Within PET-MAD-S 1.6 (machine-learned potential), GaNaTe2 (I4/mcm, no. 140) is found to have an enthalpy of formation of -0.74 eV/atom.
Within DFT-r2SCAN, In2Ir3Sr (P6/mmm, no. 191) is found to have a density of states within about 0.2 eV of the Fermi energy of 0.561 states/eV per atom.
HfK2HF5 (Amm2, no. 38) (under 8 GPa) was studied in DFT-HSE06, where its longest F–neighbour distance in the first coordination sphere equals 2.502 angstrom and its volumetric strain equals -10.52 %.
Tl2PtF6 (P-3m1, no. 164) ([1-100] axis strained uniaxially by -1.5%) was studied in DFT-PBEsol, where its V/N equals 16.0 Å^3/atom.
Re2V (Fd-3m, no. 227) was studied in DFT-r2SCAN (remark: doubtful), where its bulk modulus B equals 263 GPa.
In2PdNi2 (P3m1, no. 156) (in the Ni2CuIn2 lattice) was studied in MACE-MPA-0 (machine-learned potential), where its bulk modulus B equals 125 GPa.
TiNb11 (Cmmm) (-3% uniaxial strain along [100], other dimensions held) was studied in DFT-r2SCAN (remark: doubtful: the k-mesh, or the interpolation on it, may be too coarse), where its min. Nb–1NN distance equals 2.788 angstrom.
C6H3I3 (C2/c, no. 15) was studied in HSE06+BSE, where its binding energy Eb of the lowest-energy direct exciton equals 1.502 eV.
Al2NiLu (Cmcm, no. 63) was studied in DFT-r2SCAN, where its V/N equals 16.8 Å^3/atom.
Within HSE12, CuNa4Br5 (R3m, no. 160) is found to have a theoretical minimum vertical band gap of 3.454 eV.
In the lab, unstrained ZnS (phase not stated) shows an electron mass of 0.28 m_e (at Γ). 15R-ZnS (R3m) (-0.75% uniaxial strain along [0001]) was studied in vdW-DF-C09, where its CBM effective mass equals 0.16 m_0.
Within DFT (LDA), CdTeO4 (Pmn21, no. 31) is found to have a CBM effective mass of 0.24 m_0.
C14H9I (Pnma, no. 62) (under 6 GPa) was studied in DFT (LDA) (remark: doubtful), where its hole effective mass (harmonic mean over directions) equals 1.522 m_0.
In the lab, unstrained Zr2Si (I4/mcm) shows a volume of 19.39 Å³/atom (diffraction). Zr2Si (Pnma, no. 62) (-1.2% equibiaxial strain in (001)) was studied in PET-MAD-S 1.6 (machine-learned potential), where its V/N equals 19.6 Å^3/atom.
Nb5MoCu4 (P4/mmm) was studied in DFT-r2SCAN, where its enthalpy of formation equals 0.11 eV/atom.
Within PET-OMat-S (machine-learned potential), ordered Ge1.5Si1.5C2 (Imm2, no. 44) is found to have a Hill-averaged shear modulus GH of 92.14 GPa, a polycrystalline Young's modulus (Hill) of 227.7 GPa, a Poisson's ratio (Hill) of 0.235, a Vickers hardness HV from an empirical formula of 13.91 GPa, a longitudinal sound speed in the polycrystalline material of 7.742 km/s and an isotropic aggregate VS of 4.554 km/s.
RbAg2TlSe2 (C2/m) was studied in DFT-r2SCAN, where its enthalpy of formation equals -0.56 eV/atom.
Within DFT-PBEsol, ordered AlAs0.75Sb0.25 (I-42m, no. 121) is found to have a V/N of 24.4 Å^3/atom.
Within r2SCAN+SOC, MoTi2Ge6 (C222, no. 21) (+0.5% equibiaxial strain in (001)) is found to have a density of states within about 0.2 eV of the Fermi energy of 0.311 states/eV per atom, an energy difference ΔE with respect to the unstrained lattice of 0.759 meV per atom and an average in-plane stress (σxx + σyy)/2 (tensile > 0) of 1.527 GPa.
Within DFT-PBEsol, GaFe3N (Cmcm, no. 63) (+1.5% equibiaxial strain in (001)) is found to have a V/N of 10.4 Å^3/atom.
Rh3Zn2Sb (P-3m1) (-0.8% uniaxial strain along [11-20]) was studied in DFT-PBEsol (remark: doubtful: a reported test of magnetic order or of stability may not show what is said of it), where its energy difference ΔE with respect to the unstrained lattice equals -0.473 meV per atom.
Within DFT-r2SCAN, NiFeCo6 (Cmmm) is found to have a V/N of 10.9 Å^3/atom.
W3Ta5 (P4/mmm, no. 123) ([001] axis strained uniaxially by -1.6%) was studied in PET-OMAD-S (machine-learned potential), where its energy difference ΔE with respect to the unstrained lattice equals 2.104 meV per atom and its tension-positive uniaxial stress equals -2.482 GPa.
ordered Hg0.75Zn0.25S0.5Se0.5 (P3m1, no. 156) was studied in DFT (LDA) (remark: doubtful: it includes the strain energy of another functional's geometry), where its enthalpy of formation equals -0.32 eV/atom.